| Formula | Symmetry | Case | Functional | Result | observed |
|---|---|---|---|---|---|
| Fr3ScF6 | I4/m | on the lattice of Fr3LuF6 | r2SCAN+D3(BJ) | theoretical lowest direct band-gap energy E_dir 6.484 eV | - |
| InGaS2 | P21/m | +2.4% biaxial strain in the (010) plane, other dimensions held | r2SCANh | theoretical lowest direct band-gap energy E_dir 2.094 eV | - |
| AlGa2InSb4 | P-42m, No. 111 | +2% (001) biaxial strain | HSE | theoretical lowest direct band-gap energy E_dir 0.472 eV; strain energy per atom 6.098 meV/atom; average in-plane normal stress (+ tensile, − compressive) 1.565 GPa | - |
| Zn2BeS3 | Imm2, No. 44 | - | DD-PBE0 | theoretical lowest direct band-gap energy E_dir 4.360 eV | - |
| LiTiNO | P-6m2 | on the lattice of LiZrNO | HSE | theoretical lowest direct band-gap energy E_dir 1.485 eV | - |
| BiLiS2 | R-3m, No. 166 | -0.75% (0001) biaxial strain | evGW@r2SCAN | theoretical lowest direct band-gap energy E_dir 2.275 eV | - |
| GaScO3 | Pcca, No. 54 | - | HSE | theoretical lowest direct band-gap energy E_dir 5.376 eV | - |
| CdAg2SiSe3Te | Cm, No. 8 | - | DD-PBE0 | theoretical lowest direct band-gap energy E_dir 1.125 eV | - |
| Pb7S2Se2Te3 | C2/m, No. 12 | - | r2SCAN0 | theoretical lowest direct band-gap energy E_dir 1.595 eV | - |
| beta-InSe | - | - | DD-r2SCANH | theoretical lowest direct band-gap energy E_dir 1.646 eV | band gap = 1.27 eV (300 K, optical absorption) |
| Ca5B3O9F | Cm, No. 8 | +1.5% strain applied along the [010] axis | DD-r2SCANH | theoretical lowest direct band-gap energy E_dir 8.060 eV | - |
| PbAgSeF | P4/nmm, No. 129 | -1% (001) biaxial strain | HISS | theoretical lowest direct band-gap energy E_dir 2.727 eV | - |
| YRb3Cl6 | R-3, No. 148 | - | HSE | theoretical lowest direct band-gap energy E_dir 6.564 eV; arithmetic mean of the Voigt and Reuss shear moduli 5.43 GPa; Hill Young's modulus EH 14.39 GPa; C11 24.65 GPa; C12 12.73 GPa; C13 8.59 GPa | - |
| ZnSe | P3m1, No. 156 | +1% (0001) biaxial strain | TASK | theoretical lowest direct band-gap energy E_dir 2.815 eV | unstrained ZnSe (F-43m): band gap = 2.8 eV (0 K) |
| In2GaAl2As5 | Imm2 | - | evGW@r2SCAN | theoretical lowest direct band-gap energy E_dir 1.588 eV | - |
| Rb2Li2Cd2Se3S | C2 | - | LDA | theoretical lowest direct band-gap energy E_dir 1.425 eV | - |
| AlIn2N3 | I-4m2, No. 119 | +0.75% (001) biaxial strain | evGW0@PBEsol | theoretical lowest direct band-gap energy E_dir 1.209 eV | - |
| Ga3Sr3Ge2SbO14 | P321, No. 150 | +3% (0001) biaxial strain | r2SCAN+D3(BJ) | theoretical lowest direct band-gap energy E_dir 3.862 eV | - |
| Ga2SrP2 | P63/mmc, No. 194 | - | evGW@r2SCAN | theoretical lowest direct band-gap energy E_dir 1.410 eV | - |
| Mg2SiO4 | Fddd, No. 70 | - | HSE | theoretical lowest direct band-gap energy E_dir 6.193 eV | Mg2SiO4 (forsterite, Pnma): band gap = 8.8 eV |
| Cu2GaAlO4 | P-3m1 | at 12 GPa | HSEsol | theoretical lowest direct band-gap energy E_dir 3.740 eV | - |
| InGaAl2N4 | I-42m | - | PBEsol+D3(BJ) | theoretical lowest direct band-gap energy E_dir 1.873 eV | - |
| HgCdZn2S3Se | Amm2, No. 38 | +1.5% (100) biaxial strain | HSE | theoretical lowest direct band-gap energy E_dir 1.411 eV; strain energy per atom 3.662 meV/atom; average in-plane normal stress (+ tensile, − compressive) 1.655 GPa | - |
| VLi2RbO4 | I-42m, No. 121 | - | HSE12+SOC | theoretical lowest direct band-gap energy E_dir 5.951 eV | - |